First-principles data

* HfTiNCl2 in No. 156: r2SCAN+rVV10, from the optical spectrum conduction-electron plasma energy 3.78 eV
* CdB21N21 in P3: the Bethe-Salpeter equation (on r2SCAN's bands, from G0W0's gap) calculated energy of the lowest optically active exciton (with Eg from G0W0) 4.78 eV
* Sr(SCN)2 in C2/m: HSE06, on the structure from r2SCAN+rVV10 ion-clamped dielectric constant from the HSE06 hybrid functional 3.22
* Cs2CoO3 in No. 63: r2SCAN+U magnetic moment per atom 0.00 μB/atom
* Li3AlF6 in C2: DFT-PBEsol cell volume per atom 9.7 Å³/atom
* SrSiH in Cmcm: r2SCAN, from the Fermi surface average plasma frequency ωp 3.63 eV
* Li2GeTe2 in No. 164: r2SCAN+rVV10 E_hull (compound itself excluded from the hull) 75 meV/atom
* CaCuGeH in No. 187: DFT-PBE magnetic moment per atom 0.00 μB/atom
* PbSn(BF4)F3 in P1: DFT-HSE06 calculated band gap 5.62 eV
* PbB2O3F2 in No. 157: r2SCAN+rVV10 density ρ 6.40 g/cm^3, E_hull (compound itself excluded from the hull) -22 meV/atom, cohesive energy per atom 5.89 eV/atom
* Tl2Se3(PF6)2 in No. 2: r2SCAN+rVV10 density ρ 4.64 g/cm^3, E_hull (compound itself excluded from the hull) 31 meV/atom, cohesive energy per atom 3.88 eV/atom
* K5Ti3O6F5 in No. 4: r2SCAN+rVV10 largest squared coupling factor of the longitudinal thickness mode 21.4 %, largest d33 over all crystal orientations 49.3 pC/N, maximum longitudinal piezoelectric constant e33 2.04 C/m², maximum effective transverse piezoelectric coefficient e31,f 2.22 C/m², highest longitudinal piezoelectric g constant 180.1 mV m/N, largest ratio of the squared effective piezoelectric coefficient e31,f to the absolute permittivity 26.5 GPa
* YAl2AsSe6 in No. 1: DFT-r2SCAN magnetic moment per atom 0.00 μB/atom
* PbO in No. 62: r2SCAN+rVV10 (remark: without LO-TO splitting) highest phonon wavenumber at q = 0 (without LO–TO splitting) 532 cm-1
* WSb2O6 in Pc: r2SCAN+rVV10 cell volume per atom 13.9 Å³/atom; vs experiment: WSb2O6 (P-1): volume 14.04 Å³/atom (295 K, diffraction)
* Ra2SrF6 in No. 164: DFT-HSE06 cell volume per atom 20.0 Å³/atom